Calculated properties

Calculations on Mo2GaC MAX phase (P63/mmc) (under -0.75% of biaxial strain in the (0001) plane (on the ordered crystal's own axes)) with r2SCAN meta-GGA yield a density of states within about 0.4 eV of the Fermi energy of 0.542 states/eV per atom. Calculations on the ordered W<sub>0.75</sub>Mo<sub>0.25</sub> (010) surface (Cmmm) (slab thickness = 9.0 Å) with DFT (PBE) yield a surface formation energy of 3.13 J/m^2. With HSE06@PBE, we obtain for the BiSbSe<sub>3</sub> (010) surface (Cc) (slab thickness = 11.2 Å) a calculated band gap E<sub>g</sub> of 1.49 eV. With HSE06 hybrid DFT, we obtain for ordered Mg<sub>0.5</sub>Zn<sub>0.5</sub>O (R-3m) a calculated band gap E<sub>g</sub> of 4.13 eV. When Mg0.5Zn0.5O (alloy, P63mc) is measured, the band gap is 4.5 eV (film). Calculations on HfTiN (Cmmm) with DFT (PBEsol) yield a mean atomic volume of 13.5 Å³ per atom. With HSE06@PBE, we obtain for InB<sub>2</sub>N<sub>3</sub> (R-3c) a calculated lowest direct band-gap energy E<sub>dir</sub> of 3.295 eV. Calculations on Cs<sub>5</sub>AgSeS<sub>2</sub> (Cm) with DFT (PBE) yield a mean atomic volume of 44.3 Å³ per atom. Calculations on a sheet of Sn3S2Se4 (C2/m) (1 layer) with DFT (PBE) yield a valence band maximum below the vacuum level of 6.21 eV. With DFT (PBEsol), we obtain for the TiSi (010) surface (Cmmm) (slab thickness = 4.2 Å) (remark: doubtful: it includes the strain energy of another functional's geometry) a surface formation energy of 1.38 J/m^2. Calculations on the B4 ZnO (10-10) surface (slab thickness = 5.7 Å) with DFT (PBE) yield a calculated band gap E<sub>g</sub> of 1.30 eV. Experimentally, bulk ZnO (adamantine, P63mc) has a band gap of 3.3 eV (300 K). With DFT (PBEsol), we obtain for the ordered Cd<sub>0.5</sub>Zn<sub>0.5</sub>O (11-20) surface (P3m1) (slab thickness = 6.8 Å) a calculated band gap E<sub>g</sub> of 0.91 eV. Calculations on the ZrO<sub>2</sub> (100) surface (P4<sub>2</sub>/nmc) (slab thickness = 7.2 Å) with HSE06@PBE yield a calculated lowest direct band-gap energy E<sub>dir</sub> of 5.369 eV. As measured, ZrO2 (tetragonal, P42/nmc) has a smallest direct gap of 5.87 eV (film, nanostructure, 5 nm layers in Al2O3 nanolaminate, Al2O3 absorption subtracted, optical transmission and reflection). With DFT (PBE), we obtain for the (010) surface of PtNiGe2 (Pmc21) (11.9 Å film) a density of states within about 0.2 eV of the Fermi energy of 0.537 states/eV per atom. With SevenNet-0 (machine-learned potential), we obtain for Ba2WTeO8 (I-4) a mean atomic volume of 17.7 Å³ per atom. Calculations on the zinc blende GaAs (110) surface (slab thickness = 16.1 Å) with r2SCAN meta-GGA yield an EA of 3.96 eV. Measurements on it find an electron affinity of 4.07 eV (single crystal, (110) face, photoelectric threshold minus gap). Calculations on MgZn<sub>2</sub>Cd<sub>3</sub>O<sub>6</sub> (P3m1) with HSE06@PBE yield a calculated band gap E<sub>g</sub> of 1.62 eV. With PBE0@PBE, we obtain for a 2D sheet of 4H-SnS<sub>2</sub> (number of layers: 3) an EA of 4.77 eV. As measured, SnS2 (P-3m1) has an electron affinity of 4.16 eV (single crystal, 300 K, slight surface contamination, possible band bending, XPS and IPES). With DFT (PBEsol), we obtain for the neutral N interstitial in TiW (P2<sub>1</sub>/m) (supercell size: 32 atoms) a density of states within about 0.4 eV of the Fermi energy of 1.085 states/eV per atom. With DFT (PBEsol), we obtain for the CdSbS<sub>2</sub>Br (010) surface (C2/m) (slab thickness = 5.9 Å) an EA of 4.76 eV. With DFT (PBE), we obtain for the (001) surface of Ba2MnO3 (C2/c) (19.0 Å film) (remark: not the ground state) an EA of 1.57 eV. Calculations on an isolated sheet of AsBrCd2 (R3m, No. 160) (1 ML) with PBE+D3(BJ) yield an average nearest-neighbor distance of 2.649 Å, a separation of the outermost nuclei along the surface normal of 3.863 Å and a length of lattice vector a of 4.461 Å. Calculations on GeBiSbTe4 (R3m, #160) with r2SCAN+rVV10 yield a length of lattice vector a of 4.282 Å and a length of lattice vector c of 42.11 Å. With DFT (PBEsol), we obtain for C substituting for Ge (next to 1 Si and 3 Sn) in ordered Sn<sub>0.25</sub>Si<sub>0.25</sub>Ge<sub>0.5</sub> (R3m) (6.25% C substitution) a density of states within about 0.4 eV of the Fermi energy of 0.101 states/eV per atom. With DFT-LDA, we obtain for the cubic PdSe<sub>2</sub> (001) surface (slab thickness = 12.4 Å) (remark: doubtful: it includes the strain energy of another functional's geometry) a surface formation energy of 0.64 J/m^2. Calculations on Zn<sub>3</sub>Hg<sub>3</sub>S<sub>4</sub>Se<sub>2</sub> (P1) with DFT (PBEsol) yield a density of 6.489 g/cm³, an average nearest-neighbor distance of 2.395 Å, a length of lattice vector a of 6.955 Å, a lattice constant b of 6.968 Å, a length of lattice vector c of 7.007 Å and a mean bond length at the Hg site for 4-fold coordination of 2.567 Å. With HSE06@PBE, we obtain for Mg<sub>2</sub>Be<sub>4</sub>P<sub>3</sub>N (Cm) a calculated band gap E<sub>g</sub> of 1.25 eV. With DFT-LDA, we obtain for NaLiNb2O6 (R3) (remark: doubtful: it includes the strain energy of another functional's geometry) a formation energy of -2.86 eV/atom. With DFT (PBEsol), we obtain for Pb substituting for In (site 1 of 5) in ordered InAs<sub>0.8</sub>Sb<sub>0.2</sub> (Cm) (6.67% Pb substitution) a length of lattice vector a of 14.55 Å, a lattice constant b of 4.394 Å, a length of lattice vector c of 10.75 Å, an average of the 4 shortest interatomic distances from the doping site of 2.791 Å and a lattice volume change on a per-atom basis of 1.517 %. With DFT-LDA, we obtain for the wurtzite MgTe (11-20) surface (P6<sub>3</sub>mc) (slab thickness = 9.2 Å) (remark: doubtful: it includes the strain energy of another functional's geometry) a surface formation energy of 0.42 J/m^2. With DFT (PBE), we obtain for the W<sub>2</sub>MoSi<sub>6</sub> (110) surface (Fmmm) (slab thickness = 5.9 Å) a density of states within about 0.2 eV of the Fermi energy of 0.544 states/eV per atom. Calculations on a sheet of Mo2SeTe3 (Pmn21) (2 layers) with vdW-DF-C09 (remark: doubtful) yield an EA of 3.75 eV. With DFT (PBEsol), we obtain for the (110) surface of GeSiO4 (C2221) (5.0 Å film) an EA of 4.15 eV.